Calculated properties

compound; space group; case; theory; remark; result; expt.
hexagonal GaInO₃; -; -; DFT-PBE; -; hole effective mass (harmonic mean over directions) 1.559 mₑ; -
GeLi₂O₆W; #83; -; DFT-PBEsol; -; incompressibility 171 GPa; -
AlInTe₂; #166; under uniaxial strain of +2.4% in the [11-20] direction; DFT-PBEsol; -; volume per atom 28.1 Å3/atom; -
Cd₃Mg₃SSe₅; #156; -; DFT-PBEsol; -; hole effective mass (harmonic mean over directions) 0.387 mₑ; -
CuNi3In2; P-6m2; -; RPBE; -; volume per atom 16.8 Å3/atom; -
Cr3Hf2ZrN6; Amm2; -; DFT-PBEsol; -; volume per atom 10.3 Å3/atom; -
C₂Cr₄GaIn; #187; -; DFT-PBEsol; -; E_f -0.11 eV atom⁻¹; -
AgAl₂Cu₂; #160; -; vdW-DF-cx; -; density of states N(E) averaged over approximately E_F ± 0.2 eV 0.290 states/eV per atom; -
face-centered cubic Ir; -; -; DFT-PBE; -; volume per atom 14.5 Å3/atom; volume 14.15 Å³/atom (diffraction)
CaI₂; #186; in the CdI₂ lattice; PBE+D3(BJ); -; static dielectric constant κ 6.2; -
Fe₂MnNi₉; #164; +0.75% (0001) biaxial strain; MEAM (force field); -; volume per atom 11.4 Å3/atom; -
AsGaP₂Se₆; #4; +2% (100) biaxial strain; PBE0@PBE; -; calculated minimum direct band gap 1.759 eV; -
Zr3Ag3Zn2; Pmm2; -; PET-OMat-S (machine-learned potential); without LO-TO splitting; highest-frequency Γ mode without LO–TO splitting 199 cm⁻¹; -
chalcopyrite As₂CdGe; #122; +0.75% (001) biaxial strain; DFT-PBEsol; -; lowest Γ-point phonon frequency excluding acoustic modes (imaginary reported as negative) 42.27 cm⁻¹; -
Cd₄Te₅Zn; #8; -1.5% (001) biaxial strain, out-of-plane dimension fixed; DFT-PBEsol; -; m_e* 0.07 mₑ; -
baddeleyite-type O₂Ti; -; -; DFT-PBEsol; doubtful: it includes the strain energy of another functional's geometry; E_f -3.32 eV atom⁻¹; O2Ti (phase not stated): formation enthalpy -939.7 kJ/mol (298.15 K)
HfN₃V₂; #139; -; DFT-PBEsol; -; E_f -1.41 eV atom⁻¹; -
Mg₄O₈SnZr; #216; -; PBE+U; -; m_e* 0.32 mₑ; -
corundum-type O₃Tl₂; -; -; DFT-PBE; -; incompressibility 109 GPa; O3Tl2 (Ia-3): bulk modulus 147 GPa (powder, equation of state)
Ge₂Si; #6; -; PET-MAD-S 1.6 (machine-learned potential); -; volume per atom 21.9 Å3/atom; -
FeLaNi₄; #187; +2.25% (0001) biaxial strain; DFT-PBEsol; -; volume per atom 14.4 Å3/atom; -
SnSi5C6; P3m1; -; GFN1-xTB (tight binding); -; calculated VBM–CBM gap 1.84 eV; -
AlAs₅Ga₄; #160; -; PET-MAD-S 1.6 (machine-learned potential); -; Debye temperature from elastic wave velocities 332.4 K; -
CN₂Zr₃; #12; shear strain of +5.4% between the [001] and [010] directions; r²SCAN+D3(BJ); -; density of states N(E) averaged over approximately E_F ± 0.4 eV 0.277 states/eV per atom; -